First-principles data

DFT (r2SCAN) predicts that BeCdHgTe$_{3}$ [P3m1] has a mean atomic volume of 31 Å³ per atom.
DFT (r2SCAN) predicts that Pb$_{2}$AlNbO$_{6}$ [Fm$\bar{3}$m] (uniaxially strained by -1.2% along [110]) has a mean atomic volume of 12 Å³ per atom.
r2SCAN+rVV10 predicts that Zr3HfSe2Te6 [P2/m] has a mean atomic volume of 30 Å³ per atom.
rVV10 gives ordered Mg$_{0.5}$Zn$_{0.5}$Pt$_{3}$ [Fm$\bar{3}$m] (ε$_{biax}$ = -0.8% in the (111) plane) a mean atomic volume of 16 Å³ per atom.
DFT (r2SCAN) predicts that Ta3Nb2Ru3 [Cmmm] has a mean atomic volume of 16 Å³ per atom.
DFT (PBEsol) gives Rh2Pd3 [R-3m] (at 2 GPa) a mean atomic volume of 14 Å³ per atom.
PET-OMat-S (machine-learned potential) predicts that Ir2SnPb7 [Cm] (+1.5% biaxial strain in the (001) plane) has a mean atomic volume of 27 Å³ per atom.
SevenNet-0 (machine-learned potential) gives Cr$_{2}$Cu$_{3}$Ge [P6$_{3}$/mmc] (remark: not the ground state) a mean atomic volume of 13 Å³ per atom.
DFT (r2SCAN) gives NiAl$_{2}$ [C2/m] (ε$_{biax}$ = +1.5% in the (100) plane) a mean atomic volume of 14 Å³ per atom.
r2SCAN+rVV10 predicts that Co3Ru2 [P4/mmm] has a mean atomic volume of 12 Å³ per atom.
r2SCAN+D3(BJ) gives C$_{10}$H$_{4}$Bi$_{2}$S$_{2}$ [P2$_{1}$/c] (ε$_{biax}$ = +1% in the (001) plane) a mean atomic volume of 14 Å³ per atom.
DFT-LDA predicts that Pu$_{2}$InGe [P4/mmm] (remark: not the ground state) has a mean atomic volume of 21 Å³ per atom.
HSE12s predicts that BaYFe$_{2}$O$_{5}$ [P4/mmm] (remark: not the ground state) has a mean atomic volume of 13 Å³ per atom. Measurements on it find a volume of 12.94 Å³/atom (diffraction).
PET-OMat-S (machine-learned potential) gives Ti$_{2}$CoAl$_{3}$ [P6$_{3}$/mmc] a mean atomic volume of 15 Å³ per atom.
MACE-MPA-0 (machine-learned potential) gives ScAuTe$_{2}$ [R$\bar{3}$m] a mean atomic volume of 27 Å³ per atom.
DFT (r2SCAN) predicts that ordered Cd$_{0.25}$Hg$_{0.75}$S$_{0.5}$Te$_{0.5}$ [R3m] has a mean atomic volume of 31 Å³ per atom.